{"compound": "Ti3CN2", "space_group": "P2_1/m, No. 11", "system": "neutral Ti monovacancy (VTi) (next to 2 C and 4 N), 24-site supercell", "method": "LDA", "DOS within ~0.4 eV of EF [states/eV per atom]": 0.246}
{"compound": "rocksalt scandium nitride(001)", "system": "11.3 Å thick layer", "method": "LDA (VWN)", "remark": "doubtful: it includes the strain energy of another functional's geometry", "surface formation energy [J/m^2]": 1.5}
{"compound": "ordered GaSe0.5S0.5", "space_group": "P3m1, No. 156", "system": "two-dimensional structure, 1 layer thick", "method": "PBE+D3(BJ)", "remark": "doubtful", "ionization potential (IP) [eV]": 5.9}
{"compound": "ZrS2", "system": "neutral S vacancy in a sheet, 36-atom cell", "method": "r²SCAN", "remark": "doubtful", "net spin magnetisation per cell [μB]": 0.500, "max. atomic spin moment ms [μB]": 0.033}
{"compound": "ordered K0.5Na0.5H(110)", "space_group": "P4/mmm, No. 123", "system": "12.8 Å thick layer", "method": "LDA", "ionization potential (IP) [eV]": 3.8}
{"compound": "ordered Ga0.5Al0.5P", "space_group": "Cm, No. 8", "method": "GGA-PBEsol", "average bond length from P to its 4 closest atoms [Å]": 2.362}
{"compound": "ZrMoIr2Si2", "space_group": "Pmn21", "system": "(100) surface, 7.6 Å film", "method": "r²SCAN", "surface formation energy [J/m^2]": 2.7}
{"compound": "InAl2N3(11-20)", "space_group": "P3m1, No. 156", "system": "9.8 Å thick layer", "method": "PBEsol+D3(BJ)", "ionization potential (IP) [eV]": 5.3}
{"compound": "BiVO4", "space_group": "P4/nbm", "method": "GGA-PBEsol", "static relative permittivity": 65, "lab value": "BiVO4 (C2/c): static permittivity 68 (polycrystal, microwave measurement at 5 GHz)"}
{"compound": "HfZrO4", "space_group": "Pmmn", "method": "rev-vdW-DF2", "calculated min. direct gap [eV]": 4.202}
{"compound": "Cu2Sb-type manganese aluminum germanide", "system": "neutral Mn monovacancy (VMn), 24-site supercell", "method": "GGA-PBEsol", "mean outward NN displacement Δr around the defect [Å]": -0.037, "largest host-atom relaxation distance [Å]": 0.120}
{"compound": "Co2NiSi6", "space_group": "Immm", "system": "(110) surface, 9.2 Å film", "method": "LDA", "⟨dNN⟩ [Å]": 2.277, "vertical distance between the film's topmost and bottommost nuclei [Å]": 7.574, "shortest interatomic distance [Å]": 2.253}
{"compound": "ordered GeS0.5Te0.5", "space_group": "Cm, No. 8", "system": "Ge-site Cu (CuGe) (site 4 of 4), 1 out of 16", "method": "GGA-PBEsol", "substitution energy [eV]": 0.5}
{"compound": "HfZr2Ti3N6", "space_group": "P1", "system": "neutral Ti vacancy (site 1 of 3), 36-atom cell", "method": "GGA-PBEsol", "DOS within ~0.4 eV of EF [states/eV per atom]": 0.332}
{"compound": "6H-lead iodide", "system": "two-dimensional structure, 1 layer thick", "method": "HSE06@PBE", "E_vac − E_CBM [eV]": 3.5}
{"compound": "Al5P3As2", "space_group": "R3m", "system": "Sb substituting for As (site 1 of 2), 1 in 6", "method": "WC", "remark": "doubtful: it includes the strain energy of another functional's geometry", "substitution energy [eV]": 1.0}
{"compound": "SiSn", "space_group": "Ama2", "method": "GGA-PBEsol", "lattice constant a [Å]": 4.216, "length of lattice vector b [Å]": 11.99, "c-axis length [Å]": 8.508, "mass per unit volume [g/cm³]": 4.533, "⟨dNN⟩ [Å]": 2.488, "minimum pair distance r_min (H atoms omitted) [Å]": 2.408}
{"compound": "SrSc2HfGe2", "space_group": "I4mm, No. 107", "method": "GGA-PBE", "lattice constant a [Å]": 4.227, "c-axis length [Å]": 16.05}
{"compound": "NaCl", "system": "(001) film, about 14 Å thick, with K for the outermost Na", "method": "GGA-PBEsol", "ionization potential (IP) [eV]": 5.6}
{"compound": "ordered Si1.5Ge0.5N2O", "space_group": "P1, No. 1", "method": "GGA-PBE", "mass per unit volume [g/cm³]": 3.216, "⟨dNN⟩ [Å]": 1.692, "lattice constant a [Å]": 4.961, "length of lattice vector b [Å]": 5.332, "c-axis length [Å]": 5.345, "average bond length from Ge to its 4 closest atoms [Å]": 1.824}
{"compound": "InGa3AlP5", "space_group": "R3m", "system": "(11-20) surface, 5.9 Å film", "method": "GGA-PBEsol", "ionization potential (IP) [eV]": 5.4}
{"compound": "AgCuAl2(110)", "space_group": "P4mm, No. 99", "system": "9.9 Å thick layer", "method": "GGA-PBE", "remark": "doubtful: it includes the strain energy of another functional's geometry", "surface formation energy [J/m^2]": 1.0}
{"compound": "In6TeSSe4", "space_group": "Cm, No. 8", "method": "PET-OMat-S+D3(BJ) (machine-learned potential)", "mean atomic volume [A^3/atom]": 26}
{"compound": "ordered InSb0.5As0.25P0.25", "space_group": "P-42m, No. 111", "method": "GGA-PBE", "remark": "doubtful", "VRH shear modulus G [GPa]": 19.11, "E_Hill [GPa]": 50.05, "νH": 0.309, "Vickers hardness (empirical model) [GPa]": 2.886, "speed of sound (longitudinal, polycrystalline) [km s⁻¹]": 3.638, "transverse wave speed cT in a polycrystalline solid [km s⁻¹]": 1.912}
{"compound": "Sc2Ge2S5", "space_group": "P-3m1, No. 164", "system": "two-dimensional structure, 1 layer thick", "method": "rev-vdW-DF2", "heat of formation [eV/atom]": -1.2}
{"compound": "Ni3Sn4(001)", "space_group": "C2/m, No. 12", "system": "5.0 Å thick layer", "method": "GGA-PBEsol", "⟨dNN⟩ [Å]": 2.526, "vertical distance between the film's topmost and bottommost nuclei [Å]": 2.975, "shortest interatomic distance [Å]": 2.505}
{"compound": "Au5Sb", "space_group": "R32, No. 155", "system": "Sb-site Bi (BiSb), 1 out of 4", "method": "GGA-PBEsol", "lattice constant a [Å]": 5.224, "c-axis length [Å]": 13.95, "average distance from the dopant site to its 12 nearest neighbors [Å]": 3.011, "per-atom volume change ΔV/V0 [%]": 1.048}
{"compound": "Ni3PdPt2Si3", "space_group": "Amm2, No. 38", "method": "WC", "remark": "doubtful: it includes the strain energy of another functional's geometry", "ΔE_mix vs. Amm2 Pd4Pt2Si3 and Amm2 Ni4Pt2Si3 [meV atom⁻¹]": 53.47}
{"compound": "MnNbAs2(10-10)", "space_group": "P-3m1, No. 164", "system": "6.2 Å thick layer", "method": "PET-OMat-S (machine-learned potential)", "surface formation energy [J/m^2]": 0.9}
{"compound": "Na5AgF6", "space_group": "P2/m, No. 10", "method": "GGA-PBE", "lattice constant a [Å]": 5.837, "length of lattice vector b [Å]": 3.344, "c-axis length [Å]": 8.300}
{"compound": "NiPdSi2", "space_group": "P2_1, No. 4", "method": "r²SCAN", "lattice constant a [Å]": 4.472, "length of lattice vector b [Å]": 4.881, "c-axis length [Å]": 4.665, "mass per unit volume [g/cm³]": 7.224, "⟨dNN⟩ [Å]": 2.392, "cell angle beta (conventional cell) [°]": 92.49}
{"compound": "Mo4S3Se4Te", "space_group": "Pm", "system": "neutral Mo vacancy (next to 3 S, 1 Se and 2 Te), 24-atom cell", "method": "PBE+D3(BJ)", "mean outward NN displacement Δr around the defect [Å]": -0.064, "largest host-atom relaxation distance [Å]": 0.207}